Calculated properties

## Yb3BiRu4O14 in R-3m
DFT-HSE06 results
computed E_g (direct): 1.36 eV

## C4H16Cl2N2O10 in P2_1/c
r2SCAN+rVV10 results
computed E_g (direct): 6.51 eV

## Ba2AsN2 in C2/m
r2SCAN+rVV10 results
computed E_g (direct): 0.46 eV

## Ba2CuUO6 in I4/mmm
DFT-HSE06 results
computed E_g (direct): 3.16 eV
computed energy gap including spin-orbit interaction: 3.03 eV

## Na2YCuF8 in P-1
DFT-r2SCAN results
computed E_g (direct): 1.81 eV

## LiCa3RuO6 in R-3c
DFT-HSE06 results
computed E_g (direct): 2.85 eV

## ordered Hg0.5Zn0.5S in Pnma
DFT-HSE06 results
computed E_g (direct): 1.81 eV
computed energy gap including spin-orbit interaction: 1.81 eV
computed spin-orbit-corrected direct band-gap energy: 1.81 eV

## C10H6N8 in P21/c
DFT-HSE06 results
computed E_g (direct): 2.63 eV
computed energy gap including spin-orbit interaction: 2.63 eV

## C2I2F4 in P2_1/c
r2SCAN+rVV10 results
computed E_g (direct): 3.25 eV
computed energy gap including spin-orbit interaction: 3.03 eV

## Rb3HoEr2O6 in C2/m
DFT-HSE06 results
remark: 4f levels left out
computed E_g (direct): 5.22 eV

## Rb6Ta4S25 in C2/c
DFT-HSE06 results
computed E_g (direct): 2.37 eV
computed energy gap including spin-orbit interaction: 2.37 eV
computed spin-orbit-corrected direct band-gap energy: 2.37 eV
observed: band gap = 2.35 eV (powder, diffuse reflectance)

## CaYO2(O2) in Cm
GW (G₀W₀@r2SCAN) results
computed E_g (direct): 2.71 eV
quasiparticle weight at the valence band maximum: 0.70
Z(CBM): 0.68